The (110) surface plane of Ba$_2$CaFeO$_6$ (space group Fm$\bar{3}$m) (8.7 Å film) was studied in HSE06, where its magnetic moment equals 0.4 μB per atom.

Within r2SCAN+rVV10, MnCo2Sn (space group Fm-3m) is found to have a magnetic moment of 1.3 μB per atom. In the lab, it shows a saturation moment per atom of 1.27 μB (saturation magnetisation).

FrRhF$_6$ (space group R$\bar{3}$) was studied in HSE06, where its magnetic moment equals 0.2 μB per atom.

The (110) surface plane of CoPt$_4$Ni (space group P4/mmm) (7.7 Å film) was studied in HSE06, where its magnetic moment equals 0.8 μB per atom.

The (001) surface of EuH2 (space group Pnma) (13.8 Å film) was studied in PBEsol, where its magnetic moment equals 2.3 μB per atom.

Within LDA, a nanosheet of PuOI (space group P4/nmm) (2 layers) is found to have a magnetic moment of 1.7 μB per atom.

MnAu6Ag2 (space group C2/m) was studied in r2SCAN, where its magnetic moment equals 0.5 μB per atom.

Within PBEsol, a thin film exposing the (110) face of Co$_2$PtAl$_3$ (about 8 Å thick (on the ordered crystal's own axes), with Ru for the outermost Al) is found to have a magnetic moment of 0.7 μB per atom.

Within r2SCAN, Cu$_2$CoSiO$_5$ (space group C2/m) (remark: doubtful) is found to have a magnetic moment of 0.6 μB per atom.

Within PBEsol, the (101) surface of YMnGe (space group P4/nmm) (10.3 Å film) is found to have a magnetic moment of 0.7 μB per atom.

Within HSE06, the (110) surface of MgMnAu2 (space group P4/mmm) (6.8 Å film) is found to have a magnetic moment of 1.2 μB per atom.

A (010) film of Mn2Ir (about 7 Å thick, with Co for the outermost Ir) was studied in r2SCAN, where its magnetic moment equals 3.1 μB per atom.

The (10$\bar{1}$0) surface plane of MnFeAs (space group P$\bar{6}$2m) (5.4 Å film) was studied in PBEsol, where its magnetic moment equals 1.7 μB per atom.

Within HSE06, the (110) surface plane of K$_3$ReH$_6$ (space group Fm$\bar{3}$m) (6.0 Å film) is found to have a magnetic moment of 0.2 μB per atom.

Within r2SCAN+rVV10, the (11$\bar{2}$0) surface plane of hexagonal perovskite RbCoCl$_3$ (13.8 Å film) is found to have a magnetic moment of 0.6 μB per atom.

Within optB88-vdW, the (001) surface plane of FeCo$_3$Ge (space group Cmcm) (5.9 Å film) is found to have a magnetic moment of 1.4 μB per atom.

Within HSE06, the (100) surface plane of Pt$_4$Ni$_3$Ga (space group I4/mmm) (3.8 Å film) (remark: doubtful: the cells may be in different spin or electronic states, so their differences needn't come from the stated change) is found to have a magnetic moment of 0.5 μB per atom.

Within HISS, the (10$\bar{1}$0) surface plane of Pd$_2$NiAu (space group R$\bar{3}$m) (7.9 Å film) (remark: doubtful: the cells may be in different spin or electronic states, so their differences needn't come from the stated change) is found to have a magnetic moment of 0.4 μB per atom.

Mn$_2$VB$_4$ (space group P1) was studied in r2SCAN, where its magnetic moment equals 0.7 μB per atom.

TaNbVO$_6$ (space group Cm) was studied in LDA+U, where its magnetic moment equals 0.3 μB per atom.

The (10$\bar{1}$1) surface plane of VCo$_6$Ge$_6$ (space group P6/mmm) (11.2 Å film) was studied in r2SCAN, where its magnetic moment equals 0.7 μB per atom.

The (311) surface plane of L12 FePd$_3$ (space group Pm$\bar{3}$m) (4.6 Å film) was studied in AM05, where its magnetic moment equals 1.1 μB per atom.

Within PBEsol, the (100) surface plane of UCuC$_2$ (space group P4/nmm) (5.2 Å film) is found to have a magnetic moment of 0.4 μB per atom.

Within HSE06, the (11$\bar{2}$0) surface plane of EuPdP (space group P6$_3$/mmc) (8.2 Å film) (remark: doubtful: the cells may be in different spin or electronic states, so their differences needn't come from the stated change) is found to have a magnetic moment of 2.2 μB per atom.

Within r2SCAN, Rb$_2$OsCl$_4$Br$_2$ (space group I4/mmm) is found to have a magnetic moment of 0.2 μB per atom.

Co$_2$PdNi$_2$ (space group R$\bar{3}$m) was studied in PBEsol, where its magnetic moment equals 1.0 μB per atom.

The (101) surface plane of Ti$_4$VGa$_5$ (space group P4/mmm) (8.1 Å film) was studied in r2SCAN (remark: doubtful), where its magnetic moment equals 0.3 μB per atom.

The (110) surface plane of Co$_4$Ga$_3$Ge (space group P4/mmm) (10.0 Å film) was studied in LDA, where its magnetic moment equals 0.0 μB per atom.

Fe$_2$BiSbO$_8$ (space group Immm) was studied in HSE12 (remark: not the ground state), where its magnetic moment equals 0.8 μB per atom.

A thin film exposing the (10$\bar{1}$0) face of PrCd$_2$ (about 9 Å thick, with Pb for the outermost Cd) was studied in HSE06, where its magnetic moment equals 0.8 μB per atom.

Ba$_2$RuO$_2$Se$_2$ (space group C2/m) was studied in r2SCAN+D3(BJ)-ATM, where its magnetic moment equals 0.3 μB per atom.

The (001) surface plane of MgV$_4$S$_8$ (space group F$\bar{4}$3m) (4.9 Å film) was studied in LDA, where its magnetic moment equals 0.5 μB per atom.